Formula & Space group & Case & Functional & Remark & Mean atomic volume [Å^3/atom] & measured \\
\hline
ordered Sn$_{0.5}$Si$_{1.5}$GeC & Pmm2, No. 25 & +2% biaxial strain in the (001) plane & PBEsol & - & 17.0 & - \\
ordered Sc$_{0.5}$Al$_{0.5}$N & P3m1, No. 156 & - & PET-OMAD-S (machine-learned potential) & - & 12.3 & - \\
FeCoPtNi & Pmmm, No. 47 & -1% biaxial strain in the (001) plane & EAM (force field) & - & 11.7 & - \\
Na$_4$PbO$_3$ & Cc, No. 9 & - & MACE-MPA-0 (machine-learned potential) & - & 18.0 & - \\
Hf3C2N & C2/m & +0.75% biaxial strain in the (010) plane & PET-OMAD-S (machine-learned potential) & - & 12.1 & - \\
CsCl-type SiRu & Pm$\bar{3}$m, No. 221 & - & PBE+rVV10L & - & 12.6 & - \\
Mg2Cu5 & I4/mmm & -1.5% biaxial strain in the (001) plane & PBE & - & 13.9 & - \\
Pb2Hg3S4Se & Imm2 & - & PET-OMat-S (machine-learned potential) & - & 31.2 & - \\
ordered Sn$_{0.5}$Ge$_{0.5}$S & Pm, No. 6 & - & PBEsol & - & 21.2 & - \\
CrVO4-type iron phosphate & - & - & r2SCAN & - & 10.8 & FePO4 (P3121): volume 13.62 Å³/atom (173 K, diffraction) \\
SnSi3 & P-4m2 & - & MACE-MPA-0 (machine-learned potential) & - & 24.0 & - \\
Zr3Mn8Si & P3m1 & - & CHGNet 0.3.0 (machine-learned potential) & - & 13.7 & - \\
Na$_3$V$_6$N$_{11}$ & P4bm, No. 100 & +3.6% biaxial strain in the (100) plane & PET-MAD-S 1.6 (machine-learned potential) & - & 14.8 & - \\
α-Sr2VO4 & I4/mmm & - & vdW-DF & doubtful & 13.8 & volume 13.22 Å³/atom (diffraction) \\
Ta$_2$NbAl$_9$ & Fmmm, No. 69 & - & PBE & - & 16.0 & - \\
YSc$_2$N$_3$ & P$\bar{3}$m1, No. 164 & - & PBEsol & - & 12.2 & - \\
Cd$_3$S$_2$Se & P2/m, No. 10 & - & PET-MAD-S 1.6 (machine-learned potential) & - & 21.1 & - \\
CuAu-ordered In$_{0.5}$Ga$_{0.5}$Sb & - & -0.5% biaxial strain in the (001) plane & CHGNet 0.3.0 (machine-learned potential) & - & 33.2 & - \\
PdPtTe$_4$O$_{10}$ & P$\bar{1}$, No. 2 & - & rVV10 & - & 15.3 & - \\
dicobalt silicide & Fm$\bar{3}$m, No. 225 & - & PBE & - & 12.2 & Co2Si (Pnma): volume 10.89 Å³/atom (diffraction) \\
BiVC$_2$ & R3m, No. 160 & - & PBE+D3(BJ) & - & 16.5 & - \\
ordered Cd$_{0.5}$Hg$_{0.5}$S$_{0.5}$Se$_{0.5}$ & Pmm2, No. 25 & +2.4% biaxial strain in the (001) plane & PBE & - & 28.7 & - \\
Lu$_2$GaP$_3$ & P$\bar{6}$m2, No. 187 & - & r2SCAN & - & 20.1 & - \\
CsCu$_2$Cl$_3$ & Cmcm, No. 63 & - & PBEsol & - & 25.5 & volume 26.32 Å³/atom (diffraction) \\
Al$_2$CS & R3m, No. 160 & - & PBEsol & - & 15.3 & - \\
TiO2 & P3121 & - & revPBE & doubtful: this method may have relaxed the cell to another structure than the given one & 18.5 & TiO2 (P42/mnm): volume 10.41 Å³/atom (diffraction) \\
Ni & P63/mmc & - & MACE-MPA-0 (machine-learned potential) & - & 10.9 & Ni (Fm-3m): volume 10.94 Å³/atom (293 K, diffraction) \\
NbVC$_2$ & P4/mmm, No. 123 & - & MACE-MPA-0 (machine-learned potential) & - & 10.3 & - \\
RhCo$_4$ & I4/mmm, No. 139 & - & PBEsol & - & 11.1 & - \\
Fe$_6$CoNi & Amm2, No. 38 & - & PBEsol & - & 11.0 & - \\
Ru3IrO8 & P2/m & - & PBE & - & 10.7 & - \\
cobalt monosilicide & P6$_3$/mmc, No. 194 & - & PBEsol & - & 14.4 & - \\